Calculated properties

KSrFe₄As₄ (#12) | SevenNet-l3i5 (machine-learned potential) | cell volume per atom 19.0 Å3/atom
Mg₂Zn₂TeSe₃ (#42), (001)-plane biaxial strain: -1.5% | HSE06@PBE | theoretical minimum direct energy gap 2.393 eV
TaSbO5 (Pm), +0.8% biaxial strain in the (100) plane | LDA | cell volume per atom 13.6 Å3/atom
Ba₂TiPbO₆ (#225) | PBE (remark: without LO-TO splitting) | ω_max(Γ) 684 cm-1
ordered AlP₀.₇₅As₀.₂₅ (#38) | PBE+SOC | theoretical minimum direct energy gap 1.426 eV
Al4N3P (P3m1) | PBEsol | average DOS within approximately ±0.2 eV of the Fermi level 0.062 states/eV per atom
sodium hexafluorophosphate (NaPF₆) (#225) | PBE | theoretical minimum direct energy gap 6.821 eV
NiAs-type PtSb (P63/mmc) | PBE | cell volume per atom 21.4 Å3/atom [expt.: volume 20.20 Å³/atom (diffraction)]
K₂FI (#123), 1 GPa | HSE06@PBE | theoretical minimum direct energy gap 3.964 eV
Al4As3Sb (Pmm2), on the lattice of Ga4As3Sb | GFN1-xTB (tight binding) | bulk elastic modulus 36 GPa
YPt₂Si₂ (#129) | PBE | average DOS within approximately ±0.2 eV of the Fermi level 0.494 states/eV per atom
BiSbS₃, ultrathin sheet, fixed BiSbSe₃ cell | PBEsol (remark: doubtful) | valence band maximum below the vacuum level 6.24 eV
MnAs2O6 (P-31m) | HSE06 | maximum atom-resolved spin moment 4.633 μ_B
purple plague (AuAl2) (Fm-3m), +1% uniaxial strain along [111] | PBEsol (remark: without LO-TO splitting) | ω_max(Γ) 263 cm-1
MnCoPt₃Ni₃ (#115) | LDA | net magnetic moment μ 1.00 μB per atom
Ba₁₀InAl₁₀Bi (#25), (001)-plane biaxial strain: +1.6% | PBEsol | average DOS within approximately ±0.4 eV of the Fermi level 0.535 states/eV per atom | total energy per atom referenced to zero strain 3.584 meV/atom | average in-plane stress (tensile positive) 1.096 GPa
ilmenite cadmium titanate | PBEsol | average electron effective mass 2.18 m₀
Li₃Ga (#225), uniaxial ε_[111] = +1%, ε⊥ = 0 | PBE | mean nearest-neighbor separation 2.766 Å | d_min(Ga–first shell) 2.766 Å | longest Ga–neighbour distance in the first coordination sphere 2.790 Å
ZnGaAlSe₄ (#82) | PBEsol | cell volume per atom 23.5 Å3/atom
NbWV2S8 (P-6m2), no spin | PBE+D3(BJ) | cell volume per atom 17.2 Å3/atom
Pt₄CoAl₃ (#156), fixed Rh₄CoAl₃ cell | PBE | average DOS within approximately ±0.2 eV of the Fermi level 0.625 states/eV per atom | spin polarisation near the Fermi level -25.52 % | maximum atom-resolved spin moment 0.933 μ_B
ordered Ti₀.₅Hf₀.₅O₂ (#65) | PBE | mass per unit volume 6.881 g/cm3 | mean nearest-neighbor separation 2.002 Å | unit-cell edge length a 6.682 Å | cell length b 6.737 Å | cell parameter along the c axis 3.113 Å | mean bond length between the Ti site and its 6 nearest neighbours 1.996 Å [expt.: Ti0.5Hf0.5O2 (Pbcn): density 7.21 g/cm³]
WMo₃S₄Se₄ (#6), (001)-plane biaxial strain: -1% | HSE06@PBE | theoretical band-gap energy 1.34 eV
LiAgF₂ (#166) | PBE | static dielectric constant 8.5